Computed values

r2SCAN meta-GGA run on WTi3CN3 (P3m1, trigonal) finished: calculated band gap = 0.00 eV
PBE+D3(BJ) run on Pt3S2Se4 (P3m1, trigonal), (0001) in-plane biaxial strain of +1% finished: volume = 19.0 Å³/atom
DFT (PBE) run on Mo2SSe3, sheet, -1.5% uniaxial strain along a shortest lattice vector (remark: doubtful) finished: electron affinity χ = 3.75 eV
PET-OMAD-S (machine-learned potential) run on theta-TaN finished: compression modulus = 315 GPa [experimental value: bulk modulus 351 GPa (powder, in situ high-pressure X-ray diffraction)]
DFT-LDA run on Mn3FeNi12 (P4/mmm, tetragonal), (001) in-plane biaxial strain of +3% finished: calculated band gap = 0.00 eV
vdW-DF run on Cr2Fe2C (P4/mmm) (remark: doubtful) finished: calculated band gap = 0.00 eV
MS2 run on TiGe3O8 (Immm, orthorhombic), with the lattice vectors of SiGe3O8 finished: mh* (harmonic average over directions) = 1.379 m_e
r2SCAN+rVV10 run on FeMo2 (P-3m1, trigonal), ordered, space group P-3m1, 67% unlike pairs finished: N(E) within ~0.4 eV of EF = 0.709 states/eV per atom, DOS spin polarization near EF = 17.63 %, largest local spin magnetic moment μ_spin = 2.535 μ_B
HSE06 hybrid DFT run on Cd3ZnSe4 (P3m1, trigonal), [11-20] axis strained uniaxially by +4.5% finished: calculated band gap = 1.62 eV
r2SCAN meta-GGA run on Pt2Mo-type VNi2 (Immm, orthorhombic), (100) in-plane biaxial strain of -0.5% finished: unit cell dimension a = 2.517 angstrom, unit-cell parameter b = 3.516 angstrom, unit-cell edge length c = 7.505 angstrom, D_calc = 8.417 g/cm^3, average nearest-neighbour interatomic distance = 2.487 angstrom, shortest center-to-vertex distance in the V coordination polyhedron = 2.490 angstrom [experimental value: VNi2 (Immm): a = 2.559, b = 3.549, c = 7.641 Å (diffraction, on the paper's own axes)]
HSE06@PBE run on InAl7N8 (P4/mmm, tetragonal), (001) in-plane biaxial strain of +2% finished: calculated Eg (direct) = 4.464 eV
DFT (PBE) run on ScN (P63/mmc, hexagonal), input structure in space group P63/mmc finished: aggregate shear-wave velocity VS = 4.985 km s⁻¹, Debye temperature ΘD from the average sound velocity = 729.2 K [experimental value: ScN (Fm-3m): Debye temperature 721 K]
DFT (PBE) run on Ti3NiSi4 (Pm, monoclinic) finished: density of states at the Fermi level = 0.481 states/eV per atom
HSE06@PBE run on Sb2S3, two-dimensional structure, uniaxial Δa/a0 = +2.4%, with a the shortest lattice vector finished: calculated band gap = 1.09 eV
DFT (PBEsol) run on Sr3Fe2O5 (Immm), +0.5% biaxial strain in the (001) plane (remark: doubtful) finished: magnetic moment = 0.50 Bohr magnetons per atom
GLLB-SC run on Zn2SSe (P-4m2, tetragonal), (001) in-plane biaxial strain of +1% finished: mh* (harmonic average over directions) = 0.333 m_e
r2SCAN meta-GGA run on ZrCu (P4/nmm, tetragonal), with the lattice vectors of ZrAg finished: N(E) within ~0.2 eV of EF = 0.616 states/eV per atom, mean magnitude of the group velocity on the Fermi surface = 4.360 10⁵ m/s
DFT (PBE) run on HfZrS4 (Pmmn) (remark: doubtful: it includes the strain energy of another functional's geometry) finished: formation energy from the elements = -1.37 eV/atom
PET-MAD-S 1.6+D3(BJ) (machine-learned potential) run on cubic BaZrO3 (Pm-3m), -1.2% biaxial strain in the (110) plane finished: volume = 14.5 Å³/atom [experimental value: unstrained BaZrO3 (Pm-3m): volume 14.73 Å³/atom (diffraction)]
HSE06@PBE run on PtO2, sheet finished: calculated Eg (direct) = 3.819 eV
DFT (PBEsol) run on WS3 (P4/ncc, tetragonal), at p = 3 GPa finished: volume = 20.7 Å³/atom
PBEsol+U run on HfTa3O8 (Pmmm) finished: N(E) within ~0.4 eV of EF = 0.390 states/eV per atom
MACE-MPA-0 (machine-learned potential) run on filled skutterudite LaFe4P12, (001) in-plane biaxial strain of -1% finished: volume = 13.9 Å³/atom [experimental value: unstrained LaFe4P12 (Im-3): volume 14.13 Å³/atom (diffraction)]
PET-OMat-S (machine-learned potential) run on ZrTi3Si2Ge2 (Pm, monoclinic) finished: lowest optical-branch frequency at the BZ center (negative for an imaginary mode) = 123.8 1/cm
DFT (PBE) run on CsBaSb4 (Pm, monoclinic), (100) in-plane biaxial strain of +1% finished: unit cell dimension a = 5.440 angstrom, unit-cell parameter b = 4.359 angstrom, unit-cell edge length c = 10.70 angstrom, D_calc = 5.035 g/cm^3, average nearest-neighbour interatomic distance = 3.183 angstrom, shortest center-to-vertex distance in the Ba coordination polyhedron = 3.509 angstrom
PET-OMat-S (machine-learned potential) run on Sn2PbSi5 (Cmm2, orthorhombic) finished: compression modulus = 57 GPa
PBE0@PBE run on Al2PCl (P-6m2, hexagonal) finished: calculated band gap = 2.06 eV
DFT-LDA run on NaLaPb2O6 (Amm2, orthorhombic) (remark: doubtful) finished: N(E) within ~0.2 eV of EF = 0.044 states/eV per atom
r2SCAN+rVV10 run on ZrTe2 (P-3m1) finished: volume = 30.9 Å³/atom
DFT (PBEsol) run on Ta2CrC3 (P-3m1, trigonal) finished: formation energy from the elements = -0.39 eV/atom
HSE06 hybrid DFT run on Ga4AlP2As3 (R3m, rhombohedral) finished: calculated band gap = 1.85 eV
DFT (PBE) run on MgZn5O6 (P3m1, trigonal) finished: formation energy from the elements = -1.64 eV/atom